* Al₂NiFe₂Mn in No. 38: DFT (PBEsol) volume per atom 11.3 Å³/atom
* GaFe₂Ge in No. 139: r2SCAN meta-GGA stabilisation energy of spiral magnetic order with respect to the lowest-energy collinear order 0.0 meV per magnetic atom, twist rate of the spin spiral 0 ° per nm, deviation from collinearity of the nearest mutually rotated spins in the spin spiral 0.00 degrees, proportion of the spin-twist energy penalty cancelled by competing interactions 60 %
* NiZnLa₂S₅ in No. 36: r²SCAN+rVV10 calculated density 5.06 g/cm³, energy above the convex hull of competing phases 50 meV atom⁻¹, cohesive energy 5.07 eV per atom
* SrRhAl in Cmcm: r2SCAN meta-GGA magnetic moment 0.00 Bohr magnetons per atom
* Bi₂Sn₅Ag₃ in No. 6: r²SCAN+rVV10 volume per atom 29.6 Å³/atom
* O1-CoO2 in P-3m1: r²SCAN+U incompressibility 58 GPa
* KFeO₄C in No. 14: r²SCAN+U calculated density 3.15 g/cm³
* SnIn₂MgO₆ in No. 33: r²SCAN+rVV10 heat of formation -2.09 eV per atom
* Sc₂Cd₂O₅ in No. 147: r2SCAN meta-GGA volume per atom 12.4 Å³/atom
* CoRhBi in F-43m, double counting: fixed, bands: r2scan, kelvin: 600: r²SCAN+DMFT at 600 K with a fixed double counting, paramagnetic energy gap from paramagnetic DMFT 0.0 eV, largest long-time local moment (z component, paramagnetic DMFT) 0.49 Bohr magnetons, largest equal-time local moment ⟨m_z²⟩^(1/2) from dynamical mean-field theory (DMFT) 1.46 Bohr magnetons
* La4O5 in P-3m1: r2SCAN meta-GGA volume per atom 18.3 Å³/atom
* Ca₅Ge₂S in No. 63: r2SCAN meta-GGA calculated VBM–CBM gap 0.00 eV
* NiB₃ in No. 4: r2SCAN meta-GGA volume per atom 7.7 Å³/atom
* PrH₃ (011) surface in No. 58: r2SCAN meta-GGA surface energy γ 0.58 J/m²
* Sr2MoO5 in P212121: r²SCAN+rVV10 magnetic moment 0.00 Bohr magnetons per atom
* Zr5GaBi in C2/m: r2SCAN meta-GGA calculated density 7.79 g/cm³, energy above the convex hull of competing phases 99 meV atom⁻¹, cohesive energy 5.15 eV per atom, DOS at the Fermi level 0.95 per eV per atom
* Ta₂BaSe₂S₂ in No. 25: HSE06 with spin-orbit coupling calculated VBM–CBM gap 0.69 eV
* TiW3N4 in C2: r2SCAN meta-GGA heat of formation -0.71 eV per atom
* Al₂Mn₆Ti₃Si₂ in No. 166: DFT (PBEsol) heat of formation -0.43 eV per atom
* CrAs in No. 129: r2SCAN meta-GGA modulus of rigidity (G) 52 GPa, elastic modulus 130 GPa
* CO₂ in No. 5: HSE06 hybrid DFT calculated minimum vertical gap between the valence and conduction bands 6.67 eV
* Na₂TeI₆ in No. 149: diffusion Monte Carlo on cohesion (with LDA's fixed nodes, against r²SCAN+rVV10) DMC correction to the cohesive energy -0.11 eV per atom
* In₃Ni₂Sc₄Si in No. 51: r2SCAN meta-GGA heat of formation -0.57 eV per atom
* RhBa₂O₅ in No. 62: r2SCAN meta-GGA incompressibility 87 GPa
* AlPdMn in No. 123: r2SCAN meta-GGA modulus of rigidity (G) 45 GPa, elastic modulus 121 GPa
* GaTe₂O₄F₃ in No. 15: HSE06+D3 volume per atom 14.6 Å³/atom
* PtHf₄Si₅ in No. 12: r2SCAN meta-GGA calculated density 10.60 g/cm³, energy above the convex hull of competing phases 44 meV atom⁻¹, cohesive energy 6.27 eV per atom, DOS at the Fermi level 0.26 per eV per atom
* VLiN₂ in No. 26, non-spin-polarized: r2SCAN meta-GGA calculated density 3.55 g/cm³, cohesive energy 4.94 eV per atom
* NbNaO₃ in No. 80: r2SCAN meta-GGA calculated minimum vertical gap between the valence and conduction bands 3.88 eV [experimental value: NbNaO3 (Pbcm): smallest direct gap 4.45 eV (295 K, spectroscopic ellipsometry)]
* calcite-type FeBO₃, transition: Néel: HSE06 fit to orders mean-field Néel temperature T_N from HSE06 energy mapping 371 K, θ_CW (HSE06, fit to magnetic configurations) -405 K, HSE06 spin-wave bandwidth from exchange constants fitted to magnetic orderings 39 meV, spin-wave velocity (HSE06, total-energy mapping) 14.3 km/s
* BiIn₅Ca₂ in No. 55: r2SCAN meta-GGA magnetic moment 0.00 Bohr magnetons per atom
* RuAg₂F₆ in No. 136: r2SCAN meta-GGA (remark: the magnetic order is undecided) magnetic moment 0.22 Bohr magnetons per atom